Simulation summary

At the GGA-PBEsol level, GeSnSSe (R3m) shows a volume of 22.8 Å³/atom.
At the SevenNet-l3i5 (machine-learned potential) level, rhombohedral AuZn (#166) (remark: doubtful: it relaxed to a cell whose proportions differ from the given one's by over 8%) shows a volume of 17.0 Å³/atom. In the lab, AuZn (Pm-3m) shows a volume of 15.58 Å³/atom (diffraction).